{"compound": "WS₂O", "space_group": "P4/mmm", "method": "TPSS", "theoretical band gap [eV]": 0.00}
{"compound": "Ba₂PtAuAl₄", "system": "film with its surfaces parallel to the (010) planes, about 8 Å thick (on the ordered crystal's own axes)", "method": "r²SCAN", "theoretical band gap [eV]": 0.00}
{"compound": "V₄W₃Cr", "space_group": "P4/mmm", "system": "(110)-oriented surface, 8.5 Å film", "method": "HISS", "theoretical band gap [eV]": 0.00}
{"compound": "Li₂PdI₆", "space_group": "P3̄1m", "method": "HISS+SOC", "theoretical band gap [eV]": 1.14}
{"compound": "CrCu₈", "space_group": "I4/mmm", "method": "HISS", "theoretical band gap [eV]": 0.00}
{"compound": "CdO (cadmium monoxide)", "space_group": "I4/m", "system": "(110)-oriented surface, 12.8 Å film", "method": "r²SCAN", "theoretical band gap [eV]": 0.94, "experimental value": "bulk CdO (Fm-3m): band gap = 0.84 eV (100 K, thermoreflectance)"}
{"compound": "alpha-plumbic oxide", "space_group": "Pbcn", "method": "HSE06", "theoretical band gap [eV]": 0.21, "experimental value": "PbO2 (β, P42/mnm): optical gap = 1.7 eV"}
{"compound": "Ca₂Mg₂Cu", "space_group": "R3̄m", "system": "(112̄0)-oriented surface, 5.2 Å film", "method": "HSE06", "theoretical band gap [eV]": 0.00}
{"compound": "SrNi₂Ge₂", "space_group": "I4/mmm", "system": "(101)-oriented surface, 7.6 Å film", "method": "r²SCAN+rVV10", "theoretical band gap [eV]": 0.00, "experimental value": "bulk SrNi2Ge2 (ThCr2Si2 type, I4/mmm): band gap = 0 eV (a metal, no gap)"}
{"compound": "PbCO₂Cl", "space_group": "C2/m", "system": "(110)-oriented surface, 8.3 Å film", "method": "HSE06", "theoretical band gap [eV]": 4.51}
{"compound": "Mg₃Tl₄Al₂", "space_group": "C2/m", "method": "r²SCAN+rVV10", "theoretical band gap [eV]": 0.00}
{"compound": "Na₄SiCN₄", "space_group": "C2/m", "method": "AM05", "theoretical band gap [eV]": 1.20}
{"compound": "BaScAu", "space_group": "P4/nmm", "system": "(100)-oriented surface, 12.0 Å film", "method": "r²SCAN+SOC", "theoretical band gap [eV]": 0.00}
{"compound": "Ga₂V₂O₇", "space_group": "C2/m", "method": "HSE06", "theoretical band gap [eV]": 0.99}
{"compound": "Bi₂Sb₂Te₃", "space_group": "R3̄m", "system": "(112̄0)-oriented surface, 6.6 Å film", "method": "HISS", "theoretical band gap [eV]": 0.00}
{"compound": "Hf₆C₅O", "space_group": "C2/m", "method": "r²SCAN", "theoretical band gap [eV]": 0.00}
{"compound": "Eu₂PBr", "space_group": "R3̄m", "system": "(101̄0)-oriented surface, 3.6 Å film", "method": "HSEsol", "theoretical band gap [eV]": 0.00}
{"compound": "VNi3", "space_group": "Pmmn", "system": "(100) surface, 6.1 Å film", "method": "HSE12s", "theoretical band gap [eV]": 0.00}
{"compound": "La₃Mn₄Sn₄", "space_group": "Immm", "method": "HSE06", "remark": "not the ground state", "theoretical band gap [eV]": 0.00}
{"compound": "Mg₂LaAu₄Zn", "space_group": "R3̄m", "system": "(101̄0)-oriented surface, 6.5 Å film", "method": "HSE06", "theoretical band gap [eV]": 0.00}
{"compound": "RbFeS₂", "space_group": "C2/c", "method": "LDA", "theoretical band gap [eV]": 0.00}
{"compound": "Na₂CrF₄", "space_group": "P2₁/c", "system": "(010)-oriented surface, 4.7 Å film", "method": "r²SCAN", "theoretical band gap [eV]": 2.12}
{"compound": "CaPd₂InGa", "system": "film with its surfaces parallel to the (100) planes, about 9 Å thick (on the ordered crystal's own axes), with Al for the outermost Ga", "method": "HSE06", "theoretical band gap [eV]": 0.00}
{"compound": "Ti₂NbMo₃", "space_group": "Amm2", "system": "(010)-oriented surface, 8.7 Å film", "method": "LDA", "theoretical band gap [eV]": 0.00}